Calculations on GeCO4 [C2] with HSEsol yield a calculated smallest direct gap of 4.460 eV. Calculations on orthorhombic ordered Ba0.5Sr0.5RuO3 [Imm2, #44] with DFT-PBEsol yield a density of states within about 0.2 eV of the Fermi energy of 0.488 states/eV per atom, a near-E_F spin polarization of -10.71 % and a maximum site-projected spin moment of 1.170 Bohr magnetons. Calculations on rhombohedral Mn2AlNbS6 [R3, #146] (using the Cd2AlNbS6 cell parameters) with DFT-PBE yield a maximum site-projected spin moment of 4.323 Bohr magnetons. Calculations on monoclinic NaLi2Bi3S6 [C2/m, #12] with DFT-PBE yield a shortest S–neighbor distance in the first coordination shell of 2.722 Å and a longest S–neighbour distance in the first coordination sphere of 2.887 Å. Calculations on InGa2Al2P5 [R3m] with DFT-PBEsol yield a V/N of 21.2 Å³ per atom. With PET-MAD-S 1.6 (machine-learned potential), we obtain for cubic Zn4SeO7 [F-43m, #216] (using the Zn4TeO7 cell parameters) a B_0 of 98 GPa. Calculations on tetragonal HfO2 [P42/nmc, #137] (under an applied pressure of 4 GPa) with DFT-PBE yield a lowest zone-centre optic mode frequency (negative when imaginary) of 78.44 cm-1, a one-third of the trace of the high-frequency dielectric tensor of 5.045, a zero-frequency electronic refractive index (directional average) of 2.246 and an optical anisotropy Δn (n_e − n_o) of -0.110. In experiments on HfO2 (phase not stated) at ambient pressure, the electronic permittivity is 4 (refractive index squared) and the refractive index is 1.95 (infrared). Calculations on orthorhombic NaInSTe [Pmm2, #25] with PET-OMAD-S (machine-learned potential) yield a lowest zone-centre optic mode frequency (negative when imaginary) of -56.27 cm-1. With SCAN, we obtain for orthorhombic CoNiB [Fmmm, #69] a calculated energy gap of 0.00 eV. With DFT-PBEsol, we obtain for a free-standing 2D crystal of LiSbBr4 a CBM depth below vacuum of 4.57 eV. Calculations on tetragonal AlTaO4 [P-4m2, #115] with DFT-HSE06 yield a calculated smallest direct gap of 4.445 eV. With PET-MAD-S 1.6 (machine-learned potential), we obtain for SiGe5Sb8 [Pm] an enthalpy of formation of 0.29 eV/atom. With Stillinger-Weber (force field), we obtain for trigonal ordered HgS0.25Se0.75 [P3m1, #156] (-1.2% biaxial strain parallel to (0001)) a V/N of 27.0 Å³ per atom. With LAK, we obtain for trigonal PbSi2CGe2 [P3m1, #156] (remark: doubtful: it includes the strain energy of another functional's geometry) an enthalpy of formation of 0.46 eV/atom. With DFT-PBE, we obtain for pyrophanite (MnTiO3) a V/N of 11.0 Å³ per atom. In the lab, it shows a volume of 10.89 Å³/atom (diffraction). With DFT-PBEsol, we obtain for tetragonal MnFe2Ni9 [P4/mmm, #123] (+3% biaxial strain parallel to (110)) a net spin moment of 1.21 μB per atom. With WC, we obtain for alpha-quartz SiO2 (+3% strain along [1-100], no Poisson relaxation) a calculated smallest direct gap of 6.017 eV. In the lab, unstrained SiO2 (P42/mnm) shows an optical gap of 8.75 eV (single crystal, 290 K, optical absorption threshold). With DFT-PBE, we obtain for cubic Ta [Im-3m, #229] a V/N of 18.3 Å³ per atom. In the lab, it shows a volume of 18.06 Å³/atom (diffraction). With DFT-PBE, we obtain for tetragonal Ba2LuNbO6 [P4/mmm, #123] (under an applied pressure of 6 GPa) (remark: doubtful: the gap is so narrow that the bands may be inverted) an electron band mass of 0.46 m_e. With DFT-PBE, we obtain for rhombohedral ordered Mg0.5Hg0.5Se0.5Te0.5 [R3m, #160] an enthalpy of formation of -0.64 eV/atom. Calculations on PbSnSSe [Pm] (-3% biaxial strain in the (001) plane, other dimensions held) with GLLB-SC yield an electron band mass of 0.24 m_e. With MACE-MPA-0 (machine-learned potential), we obtain for orthorhombic Be3MgO4 [Amm2, #38] a V/N of 8.6 Å³ per atom. Calculations on trigonal Ti2PtSe2Te4 [P3m1, #156] ([11-20] axis strained uniaxially by -4.5%) with rev-vdW-DF2 yield a density of states within about 0.2 eV of the Fermi energy of 0.488 states/eV per atom, an E_strain of 10.21 meV/atom and a uniaxial stress (tension positive) of -2.611 GPa. With DFT-PBE, we obtain for trigonal CaMg2Bi2 [P-3m1, #164] a hole effective mass (harmonic mean over directions) of 0.102 m_e. When it is measured, the hole mass is 0.46 m_e (single crystal, density-of-states mass from room-temperature Seebeck and Hall data). Calculations on tetragonal FeRu3Zn2Si2 [I4mm, #107] with DFT-PBE yield a V/N of 13.0 Å³ per atom. Calculations on tetragonal ordered Zr0.5Ti0.5N [P4/mmm, #123] (under an applied pressure of 3 GPa) with PET-OMAD-S (machine-learned potential) yield a V/N of 10.5 Å³ per atom. With DFT-PBE, we obtain for orthorhombic Ni3Au2Cd3 [Pmmm, #47] (under biaxial strain of +1.6% in the (001) plane, other dimensions fixed) a mean nearest-neighbour (NN) spacing of 2.774 Å, a shortest Ni–neighbor distance in the first coordination shell of 2.739 Å and a longest Ni–neighbour distance in the first coordination sphere of 2.975 Å. Calculations on rhombohedral CdMnTe2 [R3m, #160] ([11-20] axis strained uniaxially by -1.5%) with SevenNet-0+D3(BJ) (machine-learned potential) (remark: not the ground state) yield an E_strain of 0.361 meV/atom and a uniaxial stress (tension positive) of -0.290 GPa. With DFT-HSE06, we obtain for a sheet of Ge2SbScSe5 (+2% biaxial strain in its plane) (remark: doubtful) a CBM depth below vacuum of 4.32 eV. Calculations on orthorhombic ZnSiN2 with PBE+D3(BJ) yield an electron band mass of 0.32 m_e. Calculations on InGa3Se3S [P3m1] with HSE06@PBE yield a calculated energy gap of 1.40 eV. With PET-OMat-S (machine-learned potential), we obtain for rhombohedral ordered Si0.5Ge0.5 [R-3m, #166] ([11-20] axis strained uniaxially by -1%) a V/N of 21.8 Å³ per atom.